Simulation summary

Calculations on Y2OsPt3Si4 (P-4m2) ((001) biaxial strain, ε = -1.2%) with r²SCAN yield an electronic DOS in a window of about ±0.2 eV centered on the Fermi energy of 0.295 states/eV per atom, a total energy per atom referenced to zero strain of 4.204 meV atom⁻¹ and an average of the two in-plane principal stresses (tension taken as positive) of -3.290 GPa.
With HSEsol, we obtain for C8H2Cl4O4 (C2/m) (constrained to the C8H2Br4O4 lattice) a computed minimum direct energy gap of 4.665 eV.
With LDA, we obtain for CdZrN2 (I41/amd) a lowest zone-centre optic mode frequency (negative when imaginary) of -56.11 cm-1.
Calculations on La4Ni6Rh2SiGe7 (I-42m) with SevenNet-0 (machine-learned potential) yield a modulus of rigidity (Hill average) of 32.52 GPa, a Young's modulus (Voigt–Reuss–Hill average) of 89.31 GPa, a c11 of 149.2 GPa, a c12 of 91.72 GPa, a c13 of 104.7 GPa and a c33 of 160.0 GPa.
Calculations on CaCrF6 (Fm-3m) with OFR2 yield a magnetic moment per atom of 0.25 μB per atom.
With HSE, we obtain for Cs4RbKAs2 (P-6m2) (constrained to the Cs4RbKSb2 lattice) a nearest-neighbor distance averaged over all atoms of 3.837 Å and a mean distance between the arsenic site and the 11 closest atoms of 4.013 Å.
With r2SCAN+SOC, we obtain for GeSi3 (P-4m2) (remark: doubtful: it includes the strain energy of another functional's geometry) an enthalpy of formation of 0.01 eV per atom.
With GGA-PBEsol, we obtain for ordered Cd0.25Zn0.75O (P-4m2) ((001) biaxial strain, ε = -1.5%) a total energy per atom referenced to zero strain of 1.578 meV atom⁻¹ and an average of the two in-plane principal stresses (tension taken as positive) of -1.271 GPa.
Calculations on CeRu2As2 (I4/mmm) ((001) biaxial strain, ε = +2%) with GGA-PBEsol yield a magnetic moment per atom of 0.08 μB per atom. As measured, unstrained CeRu2As2 (I4/mmm) has a saturation moment per atom of 0.234 μB (powder, in a saturating field, along c, 2 K, high-field magnetisation along the easy axis).
Calculations on Pb2ZrSnO6 (Pmm2) with HSE yield an enthalpy of formation of -1.96 eV per atom.
Calculations on RhAu3Cu4 (I4/mmm) with GGA-PBEsol yield a V/N of 13.7 Å³/atom.
Calculations on CaYLi2Sn2 (P-3m1) with HSE yield a V/N of 24.4 Å³/atom.